At the r²SCAN+D3(BJ) level, Sn substituting for Bi (next to 6 Te) in Bi3Te2S in P-3m1 (1 in 18) shows a unit cell dimension a of 4.302 angstrom, a c-axis lattice parameter of 23.89 angstrom, an average distance from the dopant site to its 6 nearest neighbors of 3.122 angstrom and a ΔV_atom/V_atom of -0.573 %.

At the r2SCAN meta-GGA level, a Ca dopant on a Sr site (8-fold site) in P₄PdSr₃ in Immm (on 1 of 12 sublattice sites) shows a substitutional energy of 0.2 eV.

At the TASK level, a W dopant on a vanadium site in D022 Pd₃V in I4/mmm (on 1 of 8 sublattice sites) shows a DOS within ~0.4 eV of E_F of 0.823 states/eV per atom, a near-E_F spin polarization of 44.24 % and a highest spin magnetic moment among all atomic sites of 2.317 μB.

At the BLYP level, TaIr2 in Cmmm (remark: doubtful: it includes the strain energy of another functional's geometry) shows a heat of formation of -0.6 eV per atom.

At the DFT (PBEsol) level, an In dopant on a Sr site in O₂Sr in Cmcm (on 1 of 12 sublattice sites) shows a net spin magnetization integrated over the cell of 1 μB and a highest spin magnetic moment among all atomic sites of 0.226 μB.

According to PET-MAD-S 1.6 (machine-learned potential), a neutral missing In atom (site 1 of 2) in Au₂BiIn₂Sb in P-4m2 (24-atom cell, chemical potentials of the pure elements) has a formation energy E_f of 0.8 eV.

According to PBEsol+SOC, Pu(100) in Fddd (t_film = 9.6 Å) has a work function of 3.3 eV.

According to DD-PBE0, Si substituting for As in monazite-type LaAsO4 in P21/c (1 in 4) has a theoretical largest E_g near the Fermi energy of 4.250 eV, a theoretical E_gap (HOMO-LUMO) of 3.196 eV, a net spin magnetization integrated over the cell of 1 μB and a highest spin magnetic moment among all atomic sites of 0.710 μB.

At the HSE06@PBE level, a neutral missing Se atom in pyrite-type RuSe₂ (supercell of 24 atoms) shows a theoretical largest E_g near the Fermi energy of 0.838 eV and a theoretical E_gap (HOMO-LUMO) of 0.838 eV. Experiment gives undoped RuSe2 (Pa-3) a band gap of 0.76 eV (single crystal, optical absorption).

At the r2SCAN meta-GGA level, Sn₂SrTe₃(110) in Pmc2₁ (t_film = 4.0 Å) shows an ionization potential (IP) of 5.0 eV.

According to r2SCAN meta-GGA, BaGaZn in Pnma has a unit cell dimension a of 8.190 angstrom, a unit-cell parameter b of 4.964 angstrom and a c-axis lattice parameter of 7.565 angstrom.

According to HSE06 hybrid DFT, MnP-type PW(010) in Pnma (t_film = 8.1 Å) has a DOS within ~0.2 eV of E_F of 0.443 states/eV per atom.

According to HISS, the (010) surface of RbAgH2Br4 in I222 (4.0 Å film) has an ionization potential (IP) of 7.3 eV.

According to LDA (VWN), the (10-11) surface of PdAg3 in P63/mmc (10.1 Å film) (remark: doubtful: it includes the strain energy of another functional's geometry) has a surface energy of 1.5 J m-2.

At the rMS-RPBEl level, Ag₃AuTa₈ in P1 shows a DOS within ~0.4 eV of E_F of 0.796 states/eV per atom.

According to PBEsol+D3(BJ), neutral O in an interstitial position in AlGa₅N₆ in Pm (24-atom cell, chemical potentials of the pure elements) (remark: doubtful: it includes the strain energy of another functional's geometry) has a formation energy E_f of 1.3 eV.

According to PET-OMat-S (machine-learned potential), MoRu₅TaW in Cm has a polycrystalline shear wave velocity of 2.677 km s⁻¹ and a Debye temperature from elastic constants of 363.5 K.

According to DFT-LDA, Hf₄Rh₃Ru in I4/mmm has a theoretical energy band gap of 0.0 eV.

According to HSE06 hybrid DFT, Ga₂In₃Te₅(010) in C2/m (t_film = 8.5 Å) (remark: doubtful: it includes the strain energy of another functional's geometry) has a surface energy of 0.2 J m-2.

At the HSE12s level, the (010) surface of TaNb2Mo3 in Amm2 (9.6 Å film) (remark: doubtful: it includes the strain energy of another functional's geometry) shows a surface energy of 3.3 J m-2.

At the MACE-MPA-0 (machine-learned potential) level, Cl substituting for O (site 1 of 8) in Ti2TaNbO8 in Cm (1 in 32) shows a substitutional energy of 2.9 eV.

According to DFT (PBEsol), the (110) surface of Fe5CoPt4 in Pmmm (6.5 Å film) has a surface energy of 2.1 J m-2.

According to r2SCAN meta-GGA, Ru2Ni3Al3Si2 in Amm2 has a bulk modulus of 210 GPa.

At the MS-B86bl level, AuBi₆Pd₃Sb₂(0001) in R-3 (t_film = 4.0 Å) (remark: doubtful: the cells may differ in a second way, such as a distortion that only some of them made, so their differences needn't come from the stated change) shows a DOS within ~0.2 eV of E_F of 0.445 states/eV per atom.